DFT results

| Crystal | Symmetry | Case | Functional | Remark | Result | lab value |
|---|---|---|---|---|---|---|
| α-Si3N4 | - | - | PET-OMAD-S (machine-learned potential) | - | formation energy -1.26 eV/atom | formation enthalpy -828.9 kJ/mol, or -1.227 eV/atom (α) |
| BiPS3 | - | ultrathin sheet | PBEsol | - | computed band gap 0.71 eV | - |
| Zn2SSe | P3m1, trigonal | -3.6% biaxial strain in the (0001) plane | HSE06@PBE | - | computed smallest direct gap 2.343 eV | - |
| In3AlSb4 | Cm, monoclinic | Cm order with 33% unlike pairs | PBE0 | doubtful: it includes the strain energy of another functional's geometry | energy relative to the Cm order with 42% unlike pairs 0.797 meV/atom | - |
| BaSrTi2O6 | P4/mmm, tetragonal | -0.75% biaxial strain in the (100) plane | PBEsol | - | lattice constant c 7.810 Å; density 5.731 g/cm³; mean distance to the nearest neighbour 2.109 Å; shortest distance from O to its first shell of neighbours 1.916 Å; longest distance from O to its first shell of neighbours 1.989 Å; strain normal to the (100) plane 0.510 % | - |
| CdZn3Se4 | P3m1 | - | PBE+D3 | - | shear modulus (Hill average) 20.15 GPa; Young's modulus (Hill average) 54.60 GPa; elastic constant C11 89.32 GPa; elastic constant C12 52.30 GPa; elastic constant C13 42.43 GPa | - |
| Sb2Ti2O7 | Fd-3m, cubic | - | SevenNet-0 (machine-learned potential) | - | lowest optical phonon at the zone centre (negative if imaginary) -228.1 cm⁻¹ | - |
| zinc-blende ZnSe | - | - | PBEsol | without LO-TO splitting | highest zone-center phonon 211 cm-1 | highest zone-centre phonon 205 cm⁻¹ (zinc blende, powder, 300 K, Raman scattering) |
| CuAu-ordered CuInSe2 | - | at 2 GPa | PBEsol0 | - | computed band gap 0.79 eV | CuInSe2 (chalcopyrite, I-42d) at ambient pressure: band gap 1.01 eV (300 K) |
| Hf2NbTi2C5 | R3m, rhombohedral | +1.5% biaxial strain in the (0001) plane | MACE-MPA-0 (machine-learned potential) | - | energy relative to the unstrained cell 8.433 meV/atom; mean in-plane stress, positive in tension 7.754 GPa | - |
| BiSe3 | P4/mmm, tetragonal | - | PBE | - | volume 27.3 Å³/atom | - |
| MgNi3Zn3O8 | R-3m, rhombohedral | - | PBE+U | - | magnetic moment 0.27 μB/atom | - |
| 2H beta-GaSe | - | -2.25% biaxial strain in the (0001) plane | r²SCAN+D3(BJ) | - | lowest optical phonon at the zone centre (negative if imaginary) 18.90 cm⁻¹ | - |
| δ-CsPbI3 | Pnma, orthorhombic | - | HSE06@PBE | doubtful: the k-points may have missed a band edge, or a crossing of bands | computed band gap 3.10 eV | - |
| TaNbO5 | I4mm | at 4 GPa | PBEsol | - | change in volume -2.613 % | - |
| In2ScLaO6 | P-6m2 | - | PBE | doubtful | hole mass (harmonic mean over directions) 1.454 m_e | - |
| TaRuCoAl | P4mm, tetragonal | - | PBE | - | volume 14.1 Å³/atom | - |
| Ba2TiSnO6 | P4/mmm, tetragonal | - | PBEsol | doubtful | electron effective mass 0.65 m_e | - |
| La3Si2N3O4 | Immm, orthorhombic | - | vdW-DF-cx | - | hole mass (harmonic mean over directions) 0.967 m_e | - |
| AlGa3N2Sb2 | Cm, monoclinic | at 1.5 GPa | SevenNet-l3i5 (machine-learned potential) | - | volume 17.1 Å³/atom | - |
| SnSi5 | Imm2, orthorhombic | - | PBE | - | computed band gap 0.34 eV | - |
| CdMn3Te4 | P-3m1, trigonal | no spin | PBE | - | volume 20.6 Å³/atom | - |
| TiCoPtAl | P4mm, tetragonal | - | SCAN | - | density of states within about 0.2 eV of the Fermi level 0.683 states/eV per atom; mean Fermi velocity 3.652 10⁵ m/s | - |
| AlInGa2O6 | P-3m1, trigonal | +0.5% biaxial strain in the (0001) plane | PBEsol | - | volume 10.8 Å³/atom | - |
| Ba2HgZnO4 | P2, monoclinic | +3% biaxial strain in the (100) plane | PBE | - | lattice constant a 7.021 Å; lattice constant b 6.218 Å; lattice constant c 10.79 Å; density 6.394 g/cm³; mean distance to the nearest neighbour 2.174 Å; shortest distance from Ba to its first shell of neighbours 2.622 Å | - |
| Si | C2/m, monoclinic | +3.6% uniaxial strain along [100] | GW (G0W0 from PBE) | - | computed band gap 0.80 eV | unstrained Si (diamond-type): band gap 1.1 eV (indirect) |
| CdP2 | I4122 | - | WC | - | hole mass (harmonic mean over directions) 0.546 m_e | - |
| BaPbHf2O6 | P4/mmm, tetragonal | +0.75% biaxial strain in the (110) plane | PBEsol | - | volume 14.2 Å³/atom | - |
| wüstite (FeO) | - | - | revPBE | - | magnetic moment 2.00 μB/atom | - |
| SiO2 | P6222, hexagonal | -1.5% biaxial strain in the (0001) plane | MACE-MPA-0+D3(BJ) (machine-learned potential) | - | volume 13.6 Å³/atom | unstrained SiO2 (P6222): volume 13.23 Å³/atom (diffraction) |
| LuGaAl2O6 | R3, rhombohedral | -1.2% biaxial strain in the (10-10) plane | HSE06@PBE | - | computed band gap 5.79 eV | - |
| W2Co2CuAl3 | Pmmm, orthorhombic | -1.5% biaxial strain in the (100) plane | vdW-DF-cx | - | density of states within about 0.2 eV of the Fermi level 0.743 states/eV per atom | - |